Calculations on LaFeAl3 (space group Pm-3m) with MACE-MPA-0 (machine-learned potential) yield a Poisson's ratio (Hill average) of 0.194, a longitudinal speed of sound in a polycrystal of 5.750 km/s, a transverse speed of sound in a polycrystal of 3.545 km/s and an elastic Debye temperature of 437.0 K.

With r2SCAN, we obtain for ordered Ti<sub>0.75</sub>Hf<sub>0.25</sub> (space group P6<sub>3</sub>/mmc) a density of states within about 0.4 eV of the Fermi level of 1.090 states/eV per atom.

Calculations on a 2D sheet of MnSeTe (2L, parallel, top-layer Se over bottom-layer Mn) with HSE06 yield a density of states within about 0.2 eV of the Fermi level of 0.313 states/eV per atom, a spin polarisation near the Fermi level of 74.54 % and a largest spin moment on one atom of 3.890 μB.

With MACE-MPA-0 (machine-learned potential), we obtain for CeAuGe (space group P6<sub>3</sub>mc) a volume of 23 Å³/atom. In the lab, CeAuGe (P63mc) shows a volume of 22.79 Å³/atom (diffraction).

With r2SCAN, we obtain for rock-salt vanadium monocarbide (space group Fm-3m) a density of states within about 0.4 eV of the Fermi level of 0.543 states/eV per atom.

With v2-sregTM, we obtain for a 2D sheet of PbZnSeTe (bilayer, one layer rotated by 180°, Se directly above Te) (remark: doubtful) an ionization potential of 5.4 eV.

Calculations on B1 quicklime with rSCAN yield an electron effective mass of 0.57 m_e. In the lab, CaO (phase not stated) shows an electron mass of 0.5 m_e (700 K, Hall mobility).

Calculations on C15 NbCo<sub>2</sub> with AM05 yield a density of states within about 0.4 eV of the Fermi level of 1.546 states/eV per atom.

With PBEsol, we obtain for ordered Ba<sub>0.5</sub>Sr<sub>0.5</sub>C<sub>2</sub> (space group Cm) (m/n superlattice, m = 1, n = 1) a highest zone-centre vibration of the computed cell of 1865 cm⁻¹.

With RPA@r2SCAN, we obtain for LiNbFePb (space group F-43m) a formation energy of 0.0 eV/atom.

Calculations on La<sub>2</sub>Rh<sub>4</sub>Si<sub>4</sub>ON (space group P4/nmm) (m/n superlattice, m = 2, n = 2) with r2SCAN yield a density of 7.226 g/cm³, a mean distance to the nearest neighbour of 2.123 Å, a lattice constant a of 4.047 Å, a lattice constant c of 23.34 Å, a mean distance from N to its 2 nearest neighbours of 1.726 Å and a mean distance from O to its 2 nearest neighbours of 1.750 Å.

With PBEsol+SOC, we obtain for ErIrSi<sub>3</sub> (space group I4mm) a magnetic moment of 0.5 μB/atom.

Calculations on Sr2H2O2ClBr (space group P3m1) with PBEsol yield an elastic Debye temperature of 260.4 K.

Calculations on tetragonal barium peroxide (space group I4/mmm) with MACE-MPA-0 (machine-learned potential) yield a volume of 17 Å³/atom. When it is measured, the volume is 16.33 Å³/atom (diffraction).

With r2SCAN, we obtain for orthorhombic TaNi<sub>3</sub> a lattice constant a of 4.212 Å, a lattice constant b of 5.065 Å, a lattice constant c of 4.509 Å, a density of 12.32 g/cm³, a mean distance to the nearest neighbour of 2.505 Å and a mean distance from Ta to its 12 nearest neighbours of 2.584 Å. When it is measured, a = 4.24, b = 5.1, c = 4.52 Å (diffraction, on the paper's own axes).

Calculations on A15 Mo<sub>3</sub>Sn with HLE17 yield a density of states within about 0.4 eV of the Fermi level of 0.629 states/eV per atom.

Calculations on AlS (aluminum monosulfide) (space group I4/mmm) with r2SCAN yield a formation energy of -0.8 eV/atom.

With MACE-MPA-0 (machine-learned potential), we obtain for Ca<sub>2</sub>SiGeO<sub>6</sub> (space group R-3m) (m/n superlattice, m = 2, n = 2) a shear modulus (Hill average) of 136.4 GPa, a Young's modulus (Hill average) of 326.3 GPa, a Poisson's ratio (Hill average) of 0.197, a longitudinal speed of sound in a polycrystal of 8.887 km/s, a transverse speed of sound in a polycrystal of 5.461 km/s and an elastic Debye temperature of 831.3 K.

With HSE06, we obtain for MgIrRuCoC (space group Pmmm) (m/n superlattice, m = 1, n = 1) a density of states within about 0.4 eV of the Fermi level of 0.342 states/eV per atom.

Calculations on ordered Mo<sub>0.5</sub>W<sub>0.5</sub>Fe<sub>3</sub> (space group C2/m) (m/n superlattice, m = 2, n = 2) with r2SCAN (remark: doubtful) yield a density of states within about 0.4 eV of the Fermi level of 0.703 states/eV per atom, a spin polarisation near the Fermi level of 25.98 % and a largest spin moment on one atom of 2.741 μB.

Calculations on ZnCdSe2 (space group P3m1) (3 + 3 superlattice) with PBEsol yield a volume of 25 Å³/atom.

Calculations on Zr<sub>6</sub>Si<sub>2</sub>BC (space group C2/m) (m/n superlattice, m = 1, n = 1) with PET-OMat-S (machine-learned potential) yield an elastic Debye temperature of 453.2 K.

Calculations on MgCdY6Al4 (space group P4/mmm) (1 + 1 superlattice) with HSE06 yield a density of states within about 0.4 eV of the Fermi level of 0.412 states/eV per atom.

With SCAN+rVV10, we obtain for InP (indium(III) phosphide) (space group P4<sub>2</sub>/mnm) an electron effective mass of 0.08 m_e. Experiment gives InP (F-43m) an electron mass of 0.08 m_e (300 K).